spinel Sc2FeS4 by GGA-PBE (remark: doubtful) => density of states within about 0.4 eV of the Fermi level 0.449 states/eV per atom, spin polarisation near the Fermi level -96.90 %
NbTi4N5 in Immm, no. 71, (001) surface, 22.6 Å film by LDA (remark: doubtful: it includes the strain energy of another functional's geometry) => surface energy 3.19 J/m2
Si6C5Ge in P31m, no. 157, neutral vacant C site (site 1 of 2), 36-atom cell, from the pure elements by r²SCAN => formation energy 4.51 eV
SnPbCs2Cl6 in P4/mmm, no. 123 by PET-OMAD-S (machine-learned potential) => bulk modulus 24 GPa
hafnium monosilicide, thin film exposing the (100) face, about 14 Å thick, with Ti for the outermost Hf by GGA-PBEsol => calculated band gap 0.00 eV
Ca2CrWO8 in I-4m2 by RPBE => bulk modulus 66 GPa
CuMgO2 in Pmn2_1, no. 31, (100) surface, 6.6 Å film by GGA-PBE => ionization energy 5.59 eV
alpha-germanium(II) selenide, atomically thin sheet, 2 layers by RPBE => electron affinity 3.57 eV; vs observed: GeSe (Pnma): electron affinity = 4.27 eV (ionisation energy less the band gap)
Al3P2As in Imm2, no. 44, (010) surface, 5.9 Å film by PW91 => electron affinity 5.19 eV
Ge2Si in C2/m, (100) surface, 5.9 Å film, hydrogen-capped by GGA-PBEsol => surface energy relative to the bulk and H2 molecules 0.275 J/m²
hafnium trialuminide in C2/m, no. 12, neutral vacant Hf site, 32-atom cell, Hf-rich by PET-OMAD-S (machine-learned potential) => formation energy 2.15 eV
Ta2WCN2 in Pm by GGA-PBE => volume 10.7 Å³/atom